Computed values

crystal & space group & system & method & remark & result & measured \\
\hline
MoZrS4 & - & nanosheet & PBE & - & work function 5.6 eV & - \\
L10 MnGa & - & +0.5% (001) biaxial strain & LDA & - & density of states within about 0.2 eV of the Fermi level 0.473 states/eV per atom; mean Fermi velocity 5.091 10⁵ m/s; spin polarisation near the Fermi level -29.63 %; largest spin moment on one atom 2.663 μB & - \\
Sc3GaGe & Pm-3m & - & PET-OMAD-S (machine-learned potential) & - & bulk modulus 64 GPa & - \\
Ba4Ti3O10 & Cmce, No. 64 & uniaxial [010] strain of -2.25% & rigid-ion Morse (force field) & - & volume 14 Å³/atom & - \\
hexagonal tungsten silicide & - & under biaxial strain of +2% in the (11-20) plane, other dimensions fixed & PBEsol & - & energy relative to the unstrained cell 18.43 meV/atom; mean in-plane stress, positive in tension 10.64 GPa & - \\
rock-salt zirconium mononitride & Fm-3m, No. 225 & - & SevenNet-l3i5 (machine-learned potential) & - & volume 12 Å³/atom & volume = 11.99 Å³/atom (diffraction) \\
TaNbN2 & P2/m & at 6 GPa & LDA & - & density of states within about 0.4 eV of the Fermi level 0.412 states/eV per atom & - \\
KBiTi2O6 & Fm-3m, No. 225 & lattice parameters set to KBiHf2O6 values & r2SCAN & doubtful & hole mass (harmonic mean over directions) 1.601 m_e & - \\
Ruddlesden-Popper SrGd2Al2O7 & - & - & PBE+U & - & net moment 1.2 μB/atom & - \\
MgNi4S6 & R-3 & - & r2SCAN & - & density of states within about 0.4 eV of the Fermi level 0.582 states/eV per atom & - \\
ordered Li2ZrSi0.5Ge0.5O5 & P-4m2, No. 115 & - & PBEsol & - & density 3.893 g/cm³; mean distance to the nearest neighbour 1.833 Å; lattice constant a 6.847 Å; lattice constant c 4.285 Å; mean distance from the Zr site to its first shell of neighbours 1.917 Å & - \\
WVS4 & - & nanosheet, -3% in-plane biaxial strain & PBE & - & mean distance to the nearest neighbour 2.352 Å; height between the outermost atoms 3.114 Å; shortest distance from V to its first shell of neighbours 2.335 Å; longest distance from V to its first shell of neighbours 2.367 Å & - \\
PtTl4 & Im-3m, No. 229 & pressurized to 4 GPa & r2SCAN & - & density of states within about 0.2 eV of the Fermi level 0.549 states/eV per atom & - \\
cinnabar-type mercury oxide & P3121, No. 152 & - & LDA & - & volume 14 Å³/atom & HgO (Imm2): volume = 16.13 Å³/atom (diffraction) \\
Ni2CuAg & Amm2, No. 38 & - & PBE & - & net moment 0.1 μB/atom & - \\
Hg2STe & P-4m2 & +0.5% uniaxial strain along [001] & PBEsol & - & mean transverse strain -0.207 % & - \\